Cr1 N6 Nb3 Ti2 (space group P3m1), on the lattice of Hf2Nb3CrN6 | HSE | net magnetic moment μ: 0.17 μB/atom
ZrMnO4 (space group P21/c), on the lattice of TiMnO4 | GGA-PBEsol | net magnetic moment μ: 0.00 μB/atom
Co1 Cu4 In1 (space group F-43m), +1.6% biaxial strain in the (001) plane, other dimensions held | GGA-PBEsol | net magnetic moment μ: 0.19 μB/atom
Ti2CrIr2NiAl2 (space group P-4m2) | DFT-LDA | net magnetic moment μ: 0.11 μB/atom
O8 Ru1 Sr4 Ti1 (space group Cmmm) | LAK | net magnetic moment μ: 0.14 μB/atom
Heusler MnFe2Si, -1.5% biaxial strain in the (001) plane | DFT-LDA | net magnetic moment μ: 0.75 μB/atom; vs measured: unstrained MnFe2Si (Fm-3m): saturation moment per atom 0.4625 μB (2 K, spontaneous magnetization)
Mo1 Re1 S6 Ti1 (space group P3m1), on the lattice of TiMoReSe6 | LAK (remark: doubtful) | net magnetic moment μ: 0.07 μB/atom
Fe1 O6 Ru1 Sr1 (space group P-31c), -4.5% biaxial strain in the (0001) plane | WC (remark: doubtful) | net magnetic moment μ: 0.00 μB/atom
Co1 Cu1 Ti1 (space group I4mm), at 7.5 GPa | AM05 | net magnetic moment μ: 0.00 μB/atom
Fe3 Ni6 Pd1 Pt2 (space group Pmm2) | N12 | net magnetic moment μ: 1.10 μB/atom
trimanganese silicide (Mn3Si) (space group Pm-3n), at 8 GPa | HSE (remark: doubtful: the cell isn't fully relaxed) | net magnetic moment μ: 2.56 μB/atom
B4 Mn3 (space group Immm), -2.4% biaxial strain in the (100) plane | r²SCAN | net magnetic moment μ: 0.92 μB/atom
Ba1 Fe1 O6 S1 (space group P312) | DFT-LDA | net magnetic moment μ: 0.22 μB/atom
Eu3 Sn1 Te5 Zn1 (space group R3m), at 0.5 GPa | r²SCAN | net magnetic moment μ: 2.10 μB/atom
Fe2 Ni1 Se4 (space group C2/m), -1.5% biaxial strain in the (001) plane | r²SCAN | net magnetic moment μ: 0.64 μB/atom
MnNi3 (space group I4/mmm) | r²SCAN | net magnetic moment μ: 1.40 μB/atom; vs measured: MnNi3 (Cu3Au(L1_2) type, ordered, Pm-3m): saturation moment per atom 1.1 μB (extrapolated to 0 K, highest reported value)
ordered MnAl1.5Ga1.5 (space group C222), +2.4% biaxial strain in the (001) plane | GGA-PBEsol | net magnetic moment μ: 0.48 μB/atom
Cr5 Ir1 (space group P4/mmm) | GGA-PBEsol | net magnetic moment μ: 0.11 μB/atom
paramontroseite vanadium dioxide (space group Pnma) | r²SCAN | net magnetic moment μ: 0.33 μB/atom
UCuP2 (space group I4/mmm), +4.5% biaxial strain in the (001) plane | r²SCAN | net magnetic moment μ: 0.46 μB/atom; vs measured: UCuP2 (I4/mmm): net moment 0.245 μB/atom (by magnetic measurements, on a single crystal)
Fe17 Y2 (space group R-3m) | r²SCAN | net magnetic moment μ: 2.17 μB/atom; vs measured: saturation moment per atom 1.737 μB (10 K, neutron powder diffraction)
C4H12Br2CuN20 (space group P4nc), on the lattice of C4H12Cl2CuN20 | r²SCAN+D3(BJ) | net magnetic moment μ: 0.03 μB/atom
Co1 Hf2 In1 (space group P4/mmm), spins ferromagnetic | HISS | net magnetic moment μ: 0.32 μB/atom
MnSn2 (space group I4/mcm), +1.6% uniaxial strain along [001] | GGA-PBEsol | net magnetic moment μ: 0.69 μB/atom